Computed values

BiTeCl (space group P63mc), +1% isotropic strain within the (0001) plane by HSE06@PBE -> calculated smallest direct gap 1.621 eV; vs measured: BiTeCl (P63mc): band gap = 0.77 eV (an absorption edge that doping may raise slightly, at 5 K, by infrared transmission, on thin flakes)
PdCoO2 delafossite, +2.4% uniaxial deformation along [11-20], cell otherwise fixed by PBE -> nearest-neighbor distance averaged over all atoms 1.941 Å, min. Pd–1NN distance 2.019 Å, longest Pd bond length in the first coordination shell 2.019 Å
SbTeI (space group P21/c) by r2SCAN+D3(BJ) -> cell volume per atom 37.9 Å^3/atom; vs measured: SbTeI (C2/m): volume = 34.63 Å³/atom (diffraction)
FeIr6Pt (space group P4/mmm) by PBEsol -> average DOS within approximately ±0.2 eV of the Fermi level 1.251 states/eV per atom, spin polarization near the Fermi level 21.29 %, largest single-site spin moment (m_max) 2.406 μB
rock salt SnSb (space group Fm-3m), +2.4% isotropic strain within the (001) plane by SevenNet-l3i5 (machine-learned potential) -> lowest optical phonon frequency at Γ (imaginary shown as negative) -75.00 cm-1
CuSn4 (space group Ccce) by PBEsol -> E_form -0.03 eV atom⁻¹
SnSi2Ge3 (space group Imm2) by SevenNet-0 (machine-learned potential) -> Voigt–Reuss–Hill shear modulus 18.78 GPa, aggregate Young's modulus Y (VRH) 50.71 GPa
wurtzite BP, -1% isotropic strain within the (0001) plane by SCAN -> lowest optical phonon frequency at Γ (imaginary shown as negative) 248.5 cm-1
cubic PbTiO3 (space group Pm-3m), relaxed from Pm-3m by PBE -> E_form -2.30 eV atom⁻¹; vs measured: PbTiO3 (distorted CaTiO3 type, P4mm): formation enthalpy = -2.485 eV/atom (298 K)
Sr4In2PN (space group Amm2) by r2SCAN -> cell volume per atom 30.1 Å^3/atom
Cd2SeTe (space group P-4m2) by Stillinger-Weber (force field) (remark: without LO-TO splitting) -> highest-frequency Γ mode without LO–TO splitting 242 cm-1
tetragonal SrSnO3 (space group I4/mcm) by SevenNet-l3i5+D3(BJ) (machine-learned potential) -> cell volume per atom 13.5 Å^3/atom; vs measured: SrSnO3 (Pnma): volume = 13.13 Å³/atom (diffraction)